Computed values

[DFT (PBEsol)] hexagonal lanthanum(III) bromide [P63/m], (0001) biaxial strain, ε = -2.4%: computed energy band gap = 3.3 eV [experimental value: unstrained LaBr3 (P63/m): optical gap 5.4 eV (10 K, synchrotron luminescence excitation spectra)]